First-principles data

| Crystal | Space group | Case | Method | Remark | Result | measured |
|---|---|---|---|---|---|---|
| MnMo4 | R-3m, rhombohedral | - | r2SCAN | not the ground state | lowest Γ-point phonon frequency excluding acoustic modes (imaginary reported as negative) 160.7 cm^-1 | - |
| As2Sn2Te5 | P-3m1, trigonal | - | rVV10 | doubtful | lowest Γ-point phonon frequency excluding acoustic modes (imaginary reported as negative) -38.92 cm^-1 | - |
| Ge3S2Se4 | P-3m1, trigonal | - | LDA (VWN) | - | computed band-gap energy 0.00 eV | - |
| AlNSr | P4/nmm, tetragonal | - | MACE-MPA-0 (machine-learned potential) | - | K0 62 GPa | - |
| vulcanite CuTe | - | - | HSE06+D3(BJ) | - | mean carrier speed at the Fermi energy 8.596 10⁵ m/s | - |
| MgZnBe2Se4 | I-4 | - | PBEsol | - | CBM effective mass 0.25 m_e | - |
| chalcopyrite-type P2SiZn | - | uniaxially strained by +0.8% along [100] | HSE06 | - | computed min. direct gap 1.996 eV; strain-induced change in total energy 0.382 meV/atom; uniaxial normal stress (compression negative) 0.863 GPa | unstrained P2SiZn (I-42d): smallest direct gap 3.03 eV (80 K, thermoreflection) |
| S5SeTi3 | R3, rhombohedral | - | r²SCAN+D3(BJ) | - | V/N 19.6 Å³ per atom | - |
| Ca2GeRu4Si3Sr2 | I4mm, tetragonal | - | r2SCAN | - | V/N 21.5 Å³ per atom | - |
| Au2Sc3Zn | P4/mmm, tetragonal | - | MACE-MPA-0 (machine-learned potential) | - | K0 77 GPa | - |
| SrCuPb | I41md | - | HSE06 | - | formation energy -0.33 eV per atom | - |
| L21 AlRu2Ti | - | - | PBEsol | - | formation energy -0.74 eV per atom | - |
| Ag2GeMgSe2Te2 | C2, monoclinic | - | SevenNet-0 (machine-learned potential) | - | K0 40 GPa | - |
| Hg5MgS4Te2 | P3m1 | - | MACE-MPA-0 (machine-learned potential) | - | GH 13.55 GPa; Young's modulus (Voigt–Reuss–Hill average) 36.62 GPa; single-crystal elastic constant C11 61.49 GPa; single-crystal elastic constant C12 35.87 GPa; single-crystal elastic constant C13 27.75 GPa; single-crystal elastic constant C33 64.91 GPa | - |
| BaLa2Fe | R3m | - | RPA@r²SCAN | - | formation energy 0.24 eV per atom | - |
| CoGe2Si2Zr | R3m, rhombohedral | - | SevenNet-l3i5 (machine-learned potential) | - | K0 126 GPa | - |
| Bi4HfPt4Ti2 | I-42m, tetragonal | - | PBE0-1/3+SOC | - | computed band-gap energy 1.78 eV | - |
| Ag2CdSiTe4 | I-42m | - | PBEsol | - | V/N 30.5 Å³ per atom | - |
| In2Rh | I4/mcm, tetragonal | - | vdW-DF-cx | doubtful | average DOS within approximately ±0.2 eV of the Fermi level 0.528 states/eV per atom | - |
| As2Ga7Sb5 | R3m, rhombohedral | 1 GPa | HSE06 | - | computed band-gap energy 0.25 eV | - |
| Ba3NbS9SrTa | P3m1, trigonal | - | r2SCAN | - | computed min. direct gap 0.831 eV | - |
| ClIK | P1, triclinic | - | r2SCAN | - | maximum phonon frequency at Γ (simulation cell) 278.6 cm^-1; mixing enthalpy with respect to C2/m KCl2 and C2/m KI2 -25.43 meV/atom | - |
| HLuOSe | P2_1/m, monoclinic | - | MACE-MPA-0 (machine-learned potential) | - | formation energy -2.07 eV per atom | - |
| MgO5TiZr | Cmc2_1, orthorhombic | 4 GPa | r2SCAN | without LO-TO splitting | maximum zone-center phonon frequency (no LO-TO splitting) 774 cm^-1 | - |
| orthorhombic CuGeO3 | Pmma | - | PBEsol+D3(BJ) | not the ground state | computed band-gap energy 0.00 eV | optical gap 3.5 eV (roughly, at an unstated temperature, from the absorption edge) |
| AgScSe2 | P-3m1, trigonal | 3 GPa | PBEsol | - | V/N 20.1 Å³ per atom | - |
| InGa3P2As2 | P3m1 | at 4 GPa | r2SCAN | - | computed min. direct gap 1.173 eV | - |
| MoNi3Ru3Ti | P4mm, tetragonal | - | PET-OMat-S (machine-learned potential) | - | single-crystal elastic constant C44 141.5 GPa; Hill-averaged Poisson ratio 0.298; vL (polycrystal) 6.099 km s⁻¹; polycrystalline transverse sound velocity 3.271 km s⁻¹; θD from the mean sound velocity 461.3 K | - |
| NiSiZr | P-62m, hexagonal | - | r2SCAN | - | length of lattice vector a 6.362 Å; lattice constant c 3.819 Å; crystallographic density Dx 6.622 g/cm^3; average nearest-neighbor distance ⟨dNN⟩ 2.526 Å | - |
| TiW3 | P2/m, monoclinic | - | HSE03+SOC | - | average DOS within approximately ±0.2 eV of the Fermi level 0.695 states/eV per atom; mean carrier speed at the Fermi energy 4.102 10⁵ m/s | - |
| HfO8Si2Zr | I-4, tetragonal | under biaxial strain of +1.2% in the (001) plane | PET-OMat-S (machine-learned potential) | - | strain-induced change in total energy 4.238 meV/atom; mean in-plane stress (negative in compression) 5.556 GPa | - |
| Cd2Ga3SiY6 | I4mm, tetragonal | - | SevenNet-l3i5 (machine-learned potential) | - | K0 63 GPa | - |